DFT results

formula & symmetry & case & theory & remark & result & measured \\
\hline
tetragonal ZnYAsO & P4/nmm, No. 129 & - & PBEsol & - & atomic volume 16.7 A^3/atom & - \\
orthorhombic ordered CoAlSi$_{0.5}$Ge$_{0.5}$ & Imma, No. 74 & - & MACE-MPA-0 (machine-learned potential) & - & formation energy from the elements -0.42 eV per atom & - \\
CdGa2O4 & P-42m & - & LDA & - & formation energy from the elements -1.80 eV per atom & CdGa2O4 (Fd-3m): formation enthalpy -1356 kJ/mol (298 K, Kubaschewski's thermochemical tables) \\
triclinic WMo$_{2}$ intermetallic & P$\bar{1}$, No. 2 & biaxially strained by -1.5% in the (010) plane & PBEsol & - & lowest ω$_{opt}$(Γ) (< 0 if imaginary) 125.9 cm^-1 & - \\
VHgBr4 & C2/m & - & PBEsol+DMFT & not the ground state & highest long-lived on-site d-electron moment in the paramagnetic (PM) phase 2.997 μ_B; largest instantaneous d-shell magnetic moment 3.099 μ_B & - \\
orthorhombic AgCuIn$_{2}$ intermetallic & Amm2, No. 38 & - & mBEEF & doubtful & average band velocity magnitude at E$_{F}$ 12.00 10⁵ m/s & - \\
BaCu2 & Fd-3m & on the lattice of BaPd2 & PBEsol & - & calculated E$_{gap}$ 0.00 eV & - \\
trigonal strontium manganese arsenide (SrMn$_{2}$As$_{2}$) & P$\bar{3}$m1, No. 164 & fixed SrMn$_{2}$P$_{2}$ cell & PBEsol & without LO-TO splitting & highest Γ-point phonon frequency 327 cm^-1 & - \\
triclinic W$_{8}$NbMo intermetallic & P$\bar{1}$, No. 2 & - & PBEsol & - & calculated E$_{gap}$ 0.00 eV & - \\
monoclinic sodium lithium titanium oxide (Na$_{2}$Li$_{2}$TiO$_{4}$) & C2/m, No. 12 & - & r2SCAN & - & calculated E$_{gap}$ 2.97 eV & - \\
Rb2Li2SSe & P4mm & - & RS-DDH & - & calculated min. direct gap 4.398 eV & - \\
PtCu3 & Pm-3m & +2.4% biaxial strain in the (001) plane, other dimensions held & PBEsol & - & calculated E$_{gap}$ 0.00 eV & unstrained PtCu3 (ordered L1_2, Pm-3m): band gap 0 eV (metallic, no gap) \\
Li2Tl2STe3 & C2 & +1% biaxial strain in the (001) plane & HSE06 & - & a-axis length 13.99 Å; unit cell dimension b 6.453 Å; c 6.172 Å; ρ 5.530 g/cm^3; average nearest-neighbor distance 2.607 Å; shortest Tl–neighbor distance in the first coordination shell 2.599 Å & - \\
rhombohedral ordered Hg$_{0.8}$Zn$_{0.2}$Se$_{0.4}$Te$_{0.6}$ & R3m, No. 160 & - & GAM & - & lowest ω$_{opt}$(Γ) (< 0 if imaginary) 15.83 cm^-1 & - \\
Ca3As2 & P-3m1 & - & PBEsol & doubtful & static dielectric constant ε$_{0}$ 17.1 & - \\
tetragonal ZrZnIn$_{2}$ intermetallic & P4/mmm, No. 123 & - & PET-OMat-S (machine-learned potential) & - & compression modulus 80 GPa & - \\